First-principles data

According to r2SCAN, SnZrPb$_2$O$_6$ [P4/mmm] has a formation energy from the elements of -2.2 eV/atom.

At the PBE level, Ta$_2$Li$_2$P$_3$Cl$_3$ [Amm2] shows a formation energy from the elements of -0.6 eV/atom.

At the PBEsol level, Ca2TiSiO6 [P4/mmm] shows a formation energy from the elements of -3.1 eV/atom.

According to PBEsol, NiPdCo$_2$ [Cmmm] has a formation energy from the elements of 0.1 eV/atom.

According to PBE, CuNiCo$_2$ [I4/mmm] (remark: doubtful: it includes the strain energy of another functional's geometry) has a formation energy from the elements of 0.1 eV/atom.

When HfSiO4 (I41/amd) is measured, the formation enthalpy is -2050 kJ/mol (powder, 298 K, drop solution calorimetry). At the MACE-MPA-0 (machine-learned potential) level, HfSiO$_4$ [F$\bar{4}$3m] shows a formation energy from the elements of -3.2 eV/atom.

At the r2SCAN level, ordered Nb$_{0.5}$Ta$_{0.5}$Si$_2$ [Pmma] (remark: doubtful: it includes the strain energy of another functional's geometry) shows a formation energy from the elements of -0.3 eV/atom.

According to PBE, InNaOS [Pmm2] has a formation energy from the elements of -1.1 eV/atom.

According to PBE, Ru$_2$SrBaO$_6$ [Amm2] has a formation energy from the elements of -1.7 eV/atom.

As measured, WO2 (P21/c) has a formation enthalpy of -570 kJ/mol (298 K). At the LDA level, rutile WO$_2$ shows a formation energy from the elements of -2.3 eV/atom.

At the PBE level, FeCo [R$\bar{3}$m] shows a formation energy from the elements of 0.1 eV/atom.

According to MACE-MPA-0 (machine-learned potential), In$_3$Cu [C2/m] has a formation energy from the elements of 0.1 eV/atom.

At the rev-vdW-DF2 level, SnPbAsF [Amm2] shows a formation energy from the elements of -0.7 eV/atom.

At the SevenNet-l3i5 (machine-learned potential) level, YLuF6 [P2/m] shows a formation energy from the elements of -4.1 eV/atom.

According to SevenNet-0 (machine-learned potential), NbTiCl$_6$ [Fm$\bar{3}$m] has a formation energy from the elements of -1.3 eV/atom.

According to MACE-MPA-0 (machine-learned potential), WGe$_2$ [I4/mmm] has a formation energy from the elements of 0.0 eV/atom.

At the optB88-vdW level, ordered W$_{0.25}$Mo$_{0.75}$Te$_2$ [P$\bar{6}$m2] (remark: doubtful: it includes the strain energy of another functional's geometry) shows a formation energy from the elements of -0.1 eV/atom.

At the PBE level, BaCaTi2O6 [#99] shows a formation energy from the elements of -3.1 eV/atom.

According to PBEsol, InPtMn [P6$_3$/mmc] (remark: doubtful: it includes the strain energy of another functional's geometry) has a formation energy from the elements of -0.2 eV/atom.

At the MACE-MPA-0 (machine-learned potential) level, NbNa$_3$O$_8$ [I$\bar{4}$2m] shows a formation energy from the elements of -1.5 eV/atom.

At the PET-OMat-S (machine-learned potential) level, ordered Hf$_{0.5}$Ti$_{0.5}$N [C2/m] shows a formation energy from the elements of -1.8 eV/atom.

According to r2SCAN, ordered PbGe$_{0.25}$Sn$_{0.75}$ [Cm] has a formation energy from the elements of 0.1 eV/atom.

At the SevenNet-0 (machine-learned potential) level, Sr$_2$MgTeO$_6$ [P4/mmm] shows a formation energy from the elements of -2.1 eV/atom.

At the PET-OMat-S (machine-learned potential) level, In$_4$PAs$_2$Sb [R3m] shows a formation energy from the elements of -0.2 eV/atom.